Calculated properties

Measurements on Ca2C3 (monoclinic C2/m) find a bulk modulus of 84 GPa (synchrotron powder XRD on decompression). Ca2C3 in Fdd2 was studied in r2SCAN, where its pressure derivative of the band gap equals -27.7 meV/GPa, its computed band gap volume deformation potential equals 1.49 eV, its computed hydrostatic deformation potential of the lowest direct gap (dE/d ln V) equals 1.24 eV and its bulk modulus B equals 53.9 GPa. Within HSE06, MgP4O6Cl10 in P-1 is found to have a computed Eg of 5.49 eV. Within r2SCAN, Ti6RuAs2 in P-62m is found to have a free-carrier plasma frequency of 2.55 eV, a root-mean-square Fermi velocity of 2.14 ×10⁵ m/s, an interconnect figure of merit ρλ of 18.8 ×10⁻¹⁶ Ω m², a min. plasma freq. of 1.88 eV, a largest principal value of ωp of 3.52 eV and a product of resistivity and electron mean free path along the most favourable axis of 10.5 ×10⁻¹⁶ Ω m². Within r2SCAN, Ba7Ag4Au in Cm is found to have a Bader volume averaged over Ba sites of 37.6 Å3, a Bader volume averaged over Ag sites of 51.6 Å3 and a Bader volume averaged over Au sites of 48.7 Å3. Hf5In3 in P4/mmm was studied in r2SCAN, where its formation energy per atom equals -0.23 eV atom⁻¹. Within r2SCAN+rVV10 shifted to the HSE06 gap, C7H5ClN4 in P-1 is found to have a long-wavelength refractive index of 1.83, an electronic contribution to the dielectric constant of 3.34, a refractive index at 589 nm of 1.88, a birefringence Δn at long wavelengths of 0.570, a Δn(589 nm) of 0.649 and an Abbe's number of 19. Within r2SCAN, Ca3Zn6Ge5 in Pmmn is found to have a Bader volume averaged over Ca sites of 14.3 Å3, a Bader volume averaged over Zn sites of 16.7 Å3 and a Bader volume averaged over Ge sites of 25.4 Å3. Within r2SCAN, ScAu2Zn2Ga2 in R-3m is found to have a volume per atom of 17.3 Å³/atom. Within r2SCAN+rVV10, Ir(SH)Se in P3m1 is found to have a Bader volume averaged over Ir sites of 17.3 Å3, a Bader volume averaged over H sites of 5.6 Å3, a Bader volume averaged over Se sites of 24.8 Å3 and a Bader volume averaged over S sites of 18.0 Å3. Sc3RuIr2 in P-3m1 was studied in r2SCAN, where its bare Drude plasma energy equals 6.02 eV, its lowest principal unscreened plasma frequency equals 5.94 eV, its lowest bulk plasmon energy equals 11.72 eV, its −ε1/ε2 at 633 nm equals 0.45, its solar absorptance at zero transmittance equals 41 % and its visible light transmittance of a 10 nm film equals 38 %. Ca3RuO6 in P21/c was studied in HSE06, where its conduction-band effective mass equals 2.00 m_e. CaPt3Al6 in P2_1/m was studied in r2SCAN, where its absorptive part of the interband relative permittivity at 0.5 eV equals 64, its absorptive part of the interband relative permittivity at 0.75 eV equals 38, its absorptive part of the interband relative permittivity at 1 eV equals 28, its absorptive part of the interband relative permittivity at 1.25 eV equals 19, its absorptive part of the interband relative permittivity at 1.5 eV equals 17 and its absorptive part of the interband relative permittivity at 2 eV equals 15.